With r2SCAN, we obtain for triclinic ordered Ag$_{2}$ZnSn$_{0.5}$Si$_{0.5}$O$_{4}$ (#1) (-1.6% (100) biaxial strain) a V/N of 13.8 Å3/atom.

Calculations on rhombohedral HfInTe$_{2}$ (#166) (keeping the HfInSe$_{2}$ lattice) with r2SCAN yield an average nearest-neighbour interatomic distance of 2.821 angstrom and an average distance from the Te site to its 3 nearest neighbors of 2.787 angstrom.

With SevenNet-l3i5 (machine-learned potential), we obtain for Sc3AlO6 (R3) a shear modulus (VRH average) of 83.79 GPa, an isotropic Young's modulus in the Voigt–Reuss–Hill (VRH) scheme of 217.2 GPa, an elastic constant C$_{11}$ of 319.1 GPa, an elastic constant C$_{12}$ of 151.8 GPa, an elastic constant C$_{13}$ of 108.0 GPa and an elastic constant C$_{33}$ of 250.0 GPa.

Calculations on triclinic C$_{6}$H$_{8}$N$_{10}$O$_{10}$ (#2) (-0.8% (010) biaxial strain) with r²SCAN+D3(BJ) yield a V/N of 9.8 Å3/atom. Experiment gives unstrained C6H8N10O10 (P-1) a volume of 10.11 Å³/atom (173 K, diffraction).

With PET-MAD-S 1.6 (machine-learned potential), we obtain for Zr4GeCdC2 (P-6m2) an elastic constant C$_{44}$ of 38.03 GPa, a VRH Poisson's ratio of 0.282, a v$_{L}$ (polycrystal) of 5.393 km s⁻¹, a transverse wave speed c$_{T}$ in a polycrystalline solid of 2.974 km s⁻¹ and a Debye temperature from elastic wave velocities of 380.3 K.

With PBEsol, we obtain for tetragonal MnFe$_{2}$Pt (#119) (keeping the MoFe$_{2}$Pt lattice) (remark: doubtful) a net magnetic moment μ of 1.83 μB/atom.

Calculations on monoclinic La$_{3}$Zn$_{2}$Ga$_{2}$ (#12) with HSE06 yield a DOS within ~0.2 eV of E$_{F}$ of 0.477 states/eV per atom.

With PBEsol, we obtain for trigonal TiSi$_{3}$NbC$_{5}$ (#156) (ε_[0001] = +1%, uniaxial) a DOS within ~0.2 eV of E$_{F}$ of 0.314 states/eV per atom, a strain energy per atom of 1.066 meV/atom and a uniaxial tensile stress (negative in compression) of 3.246 GPa.

Calculations on monoclinic MgBeZn$_{4}$S$_{6}$ (#8) with PBEsol yield a V/N of 18.8 Å3/atom.

With PET-OMat-S (machine-learned potential), we obtain for Ta3Si5C8 (P3m1) a V/N of 11.9 Å3/atom.

With SOGGA, we obtain for CrPt2 (Cmcm) a DOS within ~0.2 eV of E$_{F}$ of 1.262 states/eV per atom, a spin polarisation in the vicinity of the Fermi level of 66.16 % and a maximum local spin moment of 2.453 μB.

With PET-OMat-S (machine-learned potential), we obtain for rhombohedral Ir$_{3}$Cu$_{2}$ (#166) a lowest optical phonon frequency at Γ (imaginary shown as negative) of 46.75 cm^-1.

Calculations on hexagonal LiBa$_{2}$AgAs$_{2}$ (#187) with PET-OMAD-S (machine-learned potential) yield an elastic constant C$_{44}$ of 27.97 GPa, a VRH Poisson's ratio of 0.230, a v$_{L}$ (polycrystal) of 3.793 km s⁻¹, a transverse wave speed c$_{T}$ in a polycrystalline solid of 2.247 km s⁻¹ and a Debye temperature from elastic wave velocities of 248.1 K.

Calculations on MnP-type PdSi with PBEsol+DMFT yield a long-time d-shell moment in the paramagnet (maximum over sites) of 0.020 μB, a maximum short-time (τ = 0) d-shell moment of 0.780 μB and an effective mass enhancement of 1.014.

With PBEsol, we obtain for orthorhombic TiNAt (#59) a theoretical band gap of 0.00 eV.

Calculations on orthorhombic KAlO$_{2}$ (+1.6% (001) biaxial strain) with r2SCAN yield an electron effective mass m* of 0.43 m₀.